rev-vdW-DF2 run on Tl2Te5 (I4/m) finished: average volume per atom = 36.0 Å^3/atom
PBE run on cubic AsTe (Fm-3m) finished: average volume per atom = 26.0 Å^3/atom
r2SCAN run on orthorhombic Hf2SnGeO8 (Immm) finished: unit-cell edge length a = 6.251 angstrom, b-axis lattice constant = 6.658 angstrom, c = 6.710 angstrom, crystallographic density D_x = 8.043 g/cm3, mean NN distance = 1.969 angstrom, shortest Hf–neighbor distance in the first coordination shell = 2.049 angstrom
MEAM (force field) run on B1 AlN, [111] axis strained by +2%, remaining dimensions unchanged finished: strain energy = 6.568 meV per atom, stress along the uniaxial loading direction (positive for tension) = 12.07 GPa
PBE run on orthorhombic BaPbSn2O6 (Amm2), +0.5% equibiaxial strain in (001) finished: electron effective mass = 0.22 mₑ
PBE+D3(BJ) run on WMoS4 (P-6m2), -3% biaxial strain in the (0001) plane finished: unit-cell edge length a = 3.056 angstrom, c = 12.22 angstrom, crystallographic density D_x = 6.854 g/cm3, mean NN distance = 2.385 angstrom, shortest Mo–neighbor distance in the first coordination shell = 2.381 angstrom, first-shell Mo bond distance (max.) = 2.381 angstrom
PBE run on trigonal YGe2SbTe5 (P3m1), at the lattice parameters of ScGe2SbTe5 finished: calculated direct gap E_g,dir = 0.448 eV
PET-OMAD-S (machine-learned potential) run on CuPt-ordered InGaAs2, -0.5% equibiaxial strain in (0001) (remark: without LO-TO splitting) finished: highest-frequency Γ mode without LO–TO splitting = 241 cm-1
PET-OMat-S (machine-learned potential) run on orthorhombic W4Mo3 (Fmmm), +1% equibiaxial strain in (001) finished: strain energy = 4.674 meV per atom, average in-plane stress (tensile positive) = 4.548 GPa
PBE run on HfSn2SiO8 (Pmmm), +2% biaxial strain in the (001) plane, other dimensions held finished: hole eff. mass (directional harmonic avg.) = 2.179 mₑ
PBE run on MnFeC2O6 (R-3) finished: average volume per atom = 10.2 Å^3/atom
PBE+U run on orthorhombic PbCrBO4 (Pnma) finished: ΔH_f = -2.34 eV per atom
PBE0@PBE run on hexagonal perovskite CsMgCl3, +0.5% equibiaxial strain in (0001) finished: calculated E_g = 7.18 eV; vs experiment: unstrained CsMgCl3 (P63/mmc): band gap 8.5 eV
optB88-vdW run on VW3 (Cmmm) finished: average volume per atom = 15.5 Å^3/atom
PBEsol+D3(BJ) run on hexagonal MgBeSe2 (P63mc) (remark: doubtful; without LO-TO splitting) finished: highest-frequency Γ mode without LO–TO splitting = 589 cm-1
HSE06@PBE run on CdAlGaS4 (P2), -1% uniaxial strain along [100] finished: calculated direct gap E_g,dir = 3.425 eV